CdLi2STe in P3m1, trigonal
functional: HSE06
volume: 22.4 Å³/atom

Zn2CdSe3 in P3m1, trigonal
functional: LDA
volume: 23.9 Å³/atom

Cu2BaO2 in I4_1/amd, tetragonal, biaxial ε∥ = +1%, (001) plane
functional: optB88-vdW
volume: 17.0 Å³/atom
measured: unstrained Cu2BaO2 (I41/amd): volume = 16.48 Å³/atom (diffraction)

C8H6S2 in P2_1/c, monoclinic
functional: CAM-B3LYP
calculated smallest direct gap: 6.329 eV

Al2Ga3PSb4 in R3m, rhombohedral, uniaxially strained by -2.4% along [11-20]
functional: MACE-MPA-0 (machine-learned potential)
energy relative to the unstrained cell: 3.630 meV/atom
uniaxial stress, positive in tension: -1.714 GPa

NiPdCo in Imm2, orthorhombic, biaxial ε∥ = -1.6%, (001) plane
functional: PBEsol
longest distance from Co to its first shell of neighbours: 2.807 Å
strain normal to the (001) plane: 1.634 %

Ga2B3N3P2 in I-4m2, at 9 GPa
functional: PBEsol
remark: doubtful
density of states within about 0.2 eV of the Fermi level: 0.236 states/eV per atom

Rh5CrV2 in Amm2, orthorhombic, Amm2 configuration, 100% heteroatomic pairs
functional: r2SCAN+rVV10
remark: not the ground state
volume: 13.3 Å³/atom

CdBa2As2 in Ibam, orthorhombic, in the unit cell of Ba2MgAs2
functional: GLLB-SC
hole mass (harmonic mean over directions): 0.555 m_e

Sc5SiSeS3 in Cm, monoclinic, biaxial ε∥ = -1.2%, (010) plane
functional: PET-OMat-S (machine-learned potential)
volume: 18.5 Å³/atom

SnNi2Sb in P-6m2, hexagonal, biaxial ε∥ = +0.75%, (11-20) plane
functional: r2SCAN
strain normal to the (11-20) plane: -0.762 %

NiCo2Zr2 in Immm, orthorhombic, biaxial ε∥ = +1.6%, (001) plane
functional: r2SCAN
density of states within about 0.2 eV of the Fermi level: 1.091 states/eV per atom
energy relative to the unstrained cell: 4.234 meV/atom
mean in-plane stress, positive in tension: 2.910 GPa

AlIr5 in P4/mmm, tetragonal
functional: HSE06
remark: doubtful: the cell is unstable against strain in DFT
elastic constant C11: 256.1 GPa
elastic constant C12: 359.2 GPa
elastic constant C13: 255.9 GPa
elastic constant C33: 532.2 GPa
elastic constant C44: 140.2 GPa

NiAgS2 in P6_3/mmc, hexagonal
functional: r2SCAN
reflectance at 589 nm: 47.81 %
refractive index at 589 nm: 3.189
extinction coefficient at 589 nm: 2.625
refractive index at 193 nm: 1.263
extinction coefficient at 193 nm: 1.094

Rb2Pt3S4 in Fmmm, -3% biaxial strain in the (001) plane
functional: GW (G₀W₀@PBE)
calculated smallest direct gap: 2.401 eV

Pb2FeTaO6 in P4/mmm
functional: OFR2
remark: not the ground state; doubtful: it includes the strain energy of another functional's geometry
formation energy: -1.86 eV/atom

GaMn3Hf2 in R-3m, rhombohedral, 10 GPa
functional: r2SCAN
lattice constant a: 4.804 Å
lattice constant c: 12.27 Å
density: 12.01 g/cm³
mean distance to the nearest neighbour: 2.551 Å
shortest distance from Ga to its first shell of neighbours: 2.471 Å
longest distance from Ga to its first shell of neighbours: 2.471 Å

Sn3Pb4S6Se in Cm, monoclinic, uniaxially strained by -2% along [010]
functional: r2SCAN
calculated smallest direct gap: 0.369 eV

Nb6C5N in P-31m
functional: PET-OMAD-S (machine-learned potential)
shear modulus (Hill average): 149.1 GPa
Young's modulus (Hill average): 381.3 GPa
elastic constant C11: 508.9 GPa
elastic constant C12: 180.8 GPa
elastic constant C13: 155.7 GPa
elastic constant C33: 583.2 GPa

SnInCd2 in P2_1/m, monoclinic
functional: MACE-MPA-0 (machine-learned potential)
shear modulus (Hill average): 5.27 GPa
Young's modulus (Hill average): 15.07 GPa
highest zone-centre vibration of the computed cell: 112.6 cm⁻¹
Poisson's ratio (Hill average): 0.430
longitudinal speed of sound in a polycrystal: 2.428 km/s
transverse speed of sound in a polycrystal: 0.848 km/s

VPdS2 in P-6m2
functional: OFR2
formation energy: -0.82 eV/atom

ZnAg2SiSe2Te2 in C2, monoclinic
functional: MACE-MPA-0 (machine-learned potential)
volume: 27.9 Å³/atom

B2 PtAl in Pm-3m
functional: r2SCAN
remark: without LO-TO splitting
highest zone-center phonon: 225 cm-1

Mn2CaO8 in P-3m1, trigonal
functional: PBEsol
remark: doubtful: it includes the strain energy of another functional's geometry
formation energy: -1.59 eV/atom